In experiments on FePd (CuAuI type, P4/mmm), the ordered moment is 2.85 μB (for Fe). When FePd (space group Pm-3m, #221) is calculated with GGA-PBE (remark: not the ground state), the average DOS within approximately ±0.2 eV of the Fermi level is 1.482 states/eV per atom, the mean magnitude of the group velocity on the Fermi surface is 2.805 10⁵ m/s, the spin polarization near the Fermi level is -81.81 %, the maximum local spin moment is 3.160 μ_B and the energy difference ΔE with respect to the P63/mmc phase is 43.79 meV atom⁻¹.
When ScSi2NbO8 (space group I-4m2) is calculated with MACE-MPA-0 (machine-learned potential) (remark: without LO-TO splitting), the ω_max(Γ) is 977 cm^-1.
In experiments on unstrained CaCl2 (Pnnm), the volume is 28.09 Å³/atom (diffraction). When orthorhombic CaCl2 (space group Pnnm, #58) ((100) in-plane biaxial strain of +1%) is calculated with MACE-MPA-0 (machine-learned potential), the mean atomic volume is 29.5 Å³ per atom.
When Ga3Al3As2Sb4 (space group Cm, #8) ((100) in-plane biaxial strain of -1.6%) is calculated with r²SCAN, the longest Sb bond length in the first coordination shell is 2.673 Å and the strain perpendicular to the (100) plane is 0.949 %.
When MgCdZnSe3 (space group P3m1, #156) is calculated with GGA-PBE, the mean atomic volume is 26.7 Å³ per atom.
We ran GGA-PBEsol on Al4PAs3 (space group P-43m, #215) (-1% axial strain in the [001] direction) and found that its strain energy per atom is 0.522 meV atom⁻¹ and its uniaxial stress (tension positive) is -0.721 GPa.
We ran DFT-LDA on CoNi4Si10 (space group R-3m, #166) ((0001) in-plane biaxial strain of +1.2%) and found that its computed energy band gap is 0.00 eV.
We ran PBE+D3(BJ) on Mo2S3Se (space group P21/m, #11) (+0.5% axial strain in the [010] direction) and found that its longest Se bond length in the first coordination shell is 2.523 Å and its mean transverse strain ε_trans is -0.092 %.
We ran GGA-PBEsol on InGaAl2Sb4 (space group Pmm2, #25) (external pressure of 1 GPa) and found that its computed minimum direct band gap is 0.597 eV.
We ran GGA-PBE on Sr2TiHfO6 (space group Amm2, #38) ((001) in-plane biaxial strain of +2%) and found that its longest Sr bond length in the first coordination shell is 3.071 Å and its strain perpendicular to the (001) plane is -1.413 %.
When CaZn2O3 (space group C2) is calculated with GGA-PBE, the average electron effective mass is 0.30 m0.
When α-V2O5 (space group Pmmn) (-1.2% biaxial strain in the (001) plane) is calculated with MACE-MPA-0+D3(BJ) (machine-learned potential), the strain energy per atom is 2.665 meV atom⁻¹ and the mean in-plane stress (negative in compression) is -2.654 GPa.
We ran GGA-PBEsol on Ti2SiGe (space group P-6m2, #187) ((11-20) in-plane biaxial strain of +2%) and found that its strain perpendicular to the (11-20) plane is -3.096 %.
We ran GFN1-xTB (tight binding) on SnSi4C5 (space group P3m1) (+3.38% shear strain between [1-100] and [11-20]) (remark: doubtful) and found that its average electron effective mass is 0.58 m0.
When WVS3Te (space group Pmn21, #31) is calculated with optB88-vdW, the mean atomic volume is 20.2 Å³ per atom.
We ran LAK on CsSnClI2 (space group Pmmm) and found that its mh* (harmonic average over directions) is 0.415 m0.
When ScTaCl8 (space group P2, #3) is calculated with PBE+D3(BJ), the mean Sc-site bond distance (CN = 4) is 2.417 Å.
When Ti4Nb3Al9 (space group P4/mmm, #123) ((001) in-plane biaxial strain of -3%) is calculated with PET-OMAD-S (machine-learned potential), the mean atomic volume is 15.5 Å³ per atom.
We ran PBE+D3(BJ) on In3GaSe3S (space group P3m1, #156) (external pressure of 4 GPa) and found that its mh* (harmonic average over directions) is 0.242 m0.
When KAgPdBr4 (space group Pmmm, #47) is calculated with r2SCAN+SOC (remark: without LO-TO splitting), the ω_max(Γ) is 254 cm^-1.
As measured, Ru (P63/mmc) has a volume of 13.55 Å³/atom (diffraction). When Ru is calculated with PBE+rVV10L, the mean atomic volume is 13.6 Å³ per atom.
We ran vdW-DF-cx on CoAg2Al5 (space group P-3m1, #164) and found that its magnetic moment is 0.07 μB/atom.
We ran r²SCAN on MgSc2GeO6 (space group P21/c, #14) and found that its average electron effective mass is 1.77 m0.
When Li3SeS2 (space group P4/mmm, #123) (external pressure of 5 GPa) is calculated with revPBE+D3(BJ), the average DOS within approximately ±0.2 eV of the Fermi level is 0.279 states/eV per atom.